Simulation summary

| Crystal | Symmetry | Case | Theory | Remark | Result | lab value |
|---|---|---|---|---|---|---|
| Ti3Sn9O16 | C222, no. 21 | - | r2SCAN | - | volume 15.7 Å³/atom | - |
| NaCa3CoO6 | C2, no. 5 | - | r2SCAN | the magnetic order is undecided | net magnetic moment 0.18 μB/atom | - |
| LiCu6O8 (111) | Fm-3m, no. 225 | slab: large | RPBE | - | adsorption energy of F by RPBE 0.83 eV | - |
| ZrPt5Al | C2/m | (71-1) surface | r2SCAN | - | surface energy 1.81 J/m2 | - |
| VF5 | R3c, no. 161 | - | r²SCAN+rVV10 | - | electron self-trapping energy 1.14 eV; depth of the self-trapped electron's level 2.39 eV; self-trapping energy of an electron on a metal or metalloid 1.14 eV | - |
| Zr3Te7 | Pmmn, no. 59 | - | r²SCAN+rVV10 | - | shear modulus 19 GPa; Young's modulus 46 GPa | - |
| Al5Si4C4N5 | Cmc21, no. 36 | - | r²SCAN+rVV10 | - | bulk modulus 220 GPa | - |
| TbY3Au2As4 (11-20) | P63/mmc, no. 194 | - | r2SCAN | - | surface energy 1.17 J/m2 | - |
| CaWO4 | P2/c, no. 13 | - | HSE06 | - | calculated least direct gap 5.15 eV; calculated band gap with spin-orbit coupling 4.95 eV | - |
| WAl6 | Cmcm, no. 63 | - | PBEsol | - | formation energy -0.03 eV/atom | - |
| VSe2 | Pnnm | - | r²SCAN+rVV10 | - | bulk modulus 78 GPa | VSe2 (1T trigonal, P-3m1): bulk modulus = 46.5 GPa (300 K, high-pressure powder x-ray diffraction) |
| CsRbNi12In14 | P2/m, no. 10 | - | r²SCAN+rVV10 | - | formation energy -0.21 eV/atom | - |
| Zn29In2O32 | Amm2 | - | r2SCAN | - | density 5.97 g/cm³; energy above competing phases 86 meV/atom; cohesive energy 3.76 eV/atom | - |
| Gd2Ti2O5Se2 | I4/mmm, no. 139 | - | r2SCAN | - | density 6.11 g/cm³; energy above competing phases -8 meV/atom; cohesive energy 6.41 eV/atom | - |
| IrWTe4 | Pmn21, no. 31 | - | r²SCAN+rVV10 | the magnetic order is undecided | largest atomic moment 0.74 μB; magnetisation 0.00 T; size of the spin polarisation at Fermi level 34 %; lead of parallel spins over the best other order -3 meV per magnetic atom | - |
| BaCuGa | C2/m | (001) surface | r2SCAN | - | surface energy 0.50 J/m2 | - |
| Ca8Pd7ThF48 | R-3, no. 148 | - | HSE06 | - | formation energy -2.62 eV/atom | - |
| RhSn12Ge2SbO32 | Fmmm, no. 69 | - | HSE06 | - | formation energy -1.60 eV/atom | - |
| Ti4IrPt3Ge4 | P-43m, no. 215 | - | r2SCAN | - | calculated band gap 0.00 eV | - |
| BaCaSi | P4/nmm | - | r2SCAN | - | formation energy -0.54 eV/atom | - |
| InGaS3 | R3m, no. 160 | - | r²SCAN+rVV10 | - | volume 22.0 Å³/atom | - |
| Sr2Ga | Pnma, no. 62 | - | r2SCAN | - | formation energy -0.31 eV/atom | - |
| TlIn7N8 | P3m1 | - | r²SCAN+rVV10 | - | bulk modulus 139 GPa | - |
| Sn5O6 | P-1 | - | r2SCAN | - | formation energy -1.48 eV/atom | - |
| In5As2PSe3 | Pmm2, no. 25 | - | HSEsol | - | calculated band gap 0.92 eV | - |
| Zr3O2 (10-10) | R-3c, no. 167 | - | r2SCAN | - | work function 3.32 eV | - |
| Ba11Sb4Te5 | Cc | neutral Te vacancy, Te-rich | r²SCAN+rVV10 | - | formation energy 4.51 eV | - |
| LiMgHf2B5 | R3m, no. 160 | - | r2SCAN | - | calculated band gap 0.00 eV | - |
| Ba2SiS4 | Pnma, no. 62 | potassium on the barium site | r²SCAN+rVV10, against HSE06's band edges | - | dopant acceptor level above the valence-band top 0.73 eV; defect's deepest level, from the nearer band edge 0.73 eV | - |
| Ni3PtGe4 (011) | Pm, no. 6 | - | r2SCAN | on the first side of (011), O next to Ge, H to Pt | barrier to splitting gaseous H2O in r2SCAN 0.27 eV; barrier to splitting adsorbed H2O in r2SCAN 0.53 eV; transition-state energy for splitting H2O in r2SCAN 0.27 eV; energy of H2O's fragments side by side in r2SCAN -0.44 eV | - |
| bismuthinite (Bi2S3) | Pnma | - | the study of doping limits (r²SCAN+rVV10, against HSE06's band edges) | - | p-type doping limit above the valence-band top 0.53 eV; n-type doping limit below the conduction-band bottom 0.07 eV | - |
| Zr3TaN4 | P4/mmm, no. 123 | - | PBEsol | - | bulk modulus 289 GPa | - |